[MACE-MPA-0 (machine-learned potential)] K2B2ZrO6 in R-3m, no. 166: volume = 13.7 Å³ per atom; vs experiment: volume 12.83 Å³/atom (diffraction)
[HSE06@PBE] BiInO3 in Pnma: computed lowest direct band-gap energy E_dir = 3.606 eV
[MACE-MPA-0 (machine-learned potential)] FeCoSi4 in R-3m, no. 166: G_VRH = 40.88 GPa, VRH Young's modulus = 113.2 GPa, elastic constant C11 = 242.4 GPa, elastic constant C12 = 129.9 GPa, elastic constant C13 = 113.2 GPa, elastic constant C33 = 268.6 GPa
[DFT (PBEsol)] Au3Cu in Pm-3m, Li substituting for Cu, 1 in 8: energy of substitution = -1.32 eV
[SevenNet-0 (machine-learned potential)] ordered Sc0.25Al0.75N in Pm-3m, no. 221: volume = 9.3 Å³ per atom
[DFT (PBE)] HfSnO4 in P2/c, no. 13, (001) surface plane, 10.6 Å film: conduction band minimum below the vacuum level = 3.76 eV
[PET-OMat-S (machine-learned potential)] ordered Zr0.5Hf0.5O2 in I-4m2, no. 119, (100) surface plane, 8.1 Å film: surface energy σ = 0.93 J/m2
[HSE03] Cs3RbCl4 in Cmmm, neutral Rb-on-Cs antisite (site 2 of 2), 32-atom cell: computed max. energy gap near E_F = 5.975 eV, computed energy gap between occupied and unoccupied states = 5.975 eV
[DFT (PBEsol)] AgInTe2 in P-4m2, no. 115: a-axis lattice constant = 4.521 Å, cell length c = 6.460 Å, volumetric mass density = 6.010 g/cc, average distance from each atom to its closest neighbor = 2.757 Å, mean separation ⟨d⟩ between tellurium and its 4 closest neighbors = 2.779 Å; vs experiment: AgInTe2 (chalcopyrite, I-42d): density 6.12 g/cm³ (X-ray)
[PET-OMat-S (machine-learned potential)] PdNiInSb in Pmn21: volume = 18.7 Å³ per atom
[MACE-MPA-0 (machine-learned potential)] Fe2CoAu in Pmmm, no. 47 (remark: doubtful: it relaxed to a cell whose proportions differ from the given one's by over 8%): bulk modulus = 156 GPa
[WC] β-GaN, neutral H in an interstitial position (H_{i}), 32-atom cell, Ga-rich (remark: doubtful: it includes the strain energy of another functional's geometry): formation energy = 2.48 eV
[DFT (PBE)] Cd4HgSSe4 in R3m, (11-20) surface, 6.4 Å film (remark: doubtful: it includes the strain energy of another functional's geometry): surface energy σ = 0.27 J/m2
[PBEsol+D3] ordered Ge0.5Si0.5O2 in P2/c, no. 13, neutral Ge monovacancy (V_{Ge}), 24-atom cell: cell spin magnetic moment = 4 μ_B, highest spin magnetic moment among all atomic sites = 0.359 μ_B
[DFT (PBE)] Zn4S2SeTe in Pmm2, Cl substituting for S (site 1 of 2), under -3% of biaxial strain in the (010) plane ({100} on the underlying tetragonal axes), 25% Cl: computed max. energy gap near E_F = 0.536 eV, computed energy gap between occupied and unoccupied states = 0.000 eV
[PET-OMAD-S (machine-learned potential)] GeBi2Sb2Te7 in P3m1, no. 156, Zn on the Sb site (Zn_{Sb}) (site 2 of 2), 1 in 6 (remark: doubtful: it includes the strain energy of another functional's geometry): energy of substitution = 0.04 eV